Simulation summary

tetragonal NaZr₂N₃ [I4/mmm, tetragonal] by r2SCAN meta-GGA => bulk modulus 155 GPa
triclinic Zn₂Sn₃Ta₂O₁₃ [P1̄, triclinic] by r2SCAN meta-GGA => bulk modulus 180 GPa
cubic PdSn₄Te₄ [P4̄3m, cubic] by r2SCAN+rVV10 => bulk modulus 35 GPa
Be4Sb5I [I-4] by r2SCAN+rVV10 => bulk modulus 49 GPa
rhombohedral Ni₃InSnS₂ [R3̄m, rhombohedral] by r2SCAN meta-GGA => bulk modulus 87 GPa
MgIn3As3Te [R3m] by r2SCAN+rVV10 => bulk modulus 54 GPa
BN [F-43m] by r2SCAN+D4 => bulk modulus 397 GPa [measured: bulk modulus 400 GPa (zinc blende, 300 K)]
orthorhombic Ac₂Se₃ [Pnma, orthorhombic] by r2SCAN meta-GGA => bulk modulus 59 GPa
monoclinic Ni₃Sb₂S₂ [C2/m, monoclinic] by r2SCAN meta-GGA => bulk modulus 73 GPa
orthorhombic sodium bismuth disulfide [Fdd2, orthorhombic] by r2SCAN+rVV10 => bulk modulus 34 GPa
hexagonal Mo₅N₉ [P6̄m2, hexagonal] by r2SCAN meta-GGA => bulk modulus 352 GPa
L12 ScAl3 [Pm-3m] by r2SCAN meta-GGA => bulk modulus 94 GPa [measured: bulk modulus 91.5 GPa (L12 ordered cubic, 298 K)]
triclinic Li₄WO₅ [P1̄, triclinic] by r2SCAN meta-GGA => bulk modulus 94 GPa
ordered inverse spinel Mg₂VO₄ [P4₁22, tetragonal] by r2SCAN meta-GGA => bulk modulus 160 GPa
rhombohedral Zr₁₂PtC₈Bi₈ [R3̄m, rhombohedral] by r2SCAN meta-GGA => bulk modulus 100 GPa
Zr4Zn2N [Fd-3m] by r2SCAN meta-GGA => bulk modulus 136 GPa
SrCaMgGeSiO7 [P21] by r2SCAN+rVV10 => bulk modulus 92 GPa
NaTeO3F [P21/c] by r2SCAN+rVV10 => bulk modulus 43 GPa
MgWO4 [P-1] by r2SCAN meta-GGA => bulk modulus 60 GPa [measured: MgWO4 (wolframite, P2/c): bulk modulus 160 GPa (powder, high-pressure x-ray diffraction)]
orthorhombic LaInSeS₂ [Pnma, orthorhombic] by r2SCAN+rVV10 => bulk modulus 64 GPa
La3Rh3Si2 [Pnma] by r2SCAN meta-GGA => bulk modulus 72 GPa
In2SiO4F2 [Pnma] by r2SCAN meta-GGA => bulk modulus 146 GPa
Ba23Pb(BO3)8P8 [P3m1] by r2SCAN meta-GGA => bulk modulus 48 GPa
tetragonal Y₅Ru₃ [P4/mmm, tetragonal] by r2SCAN meta-GGA => bulk modulus 66 GPa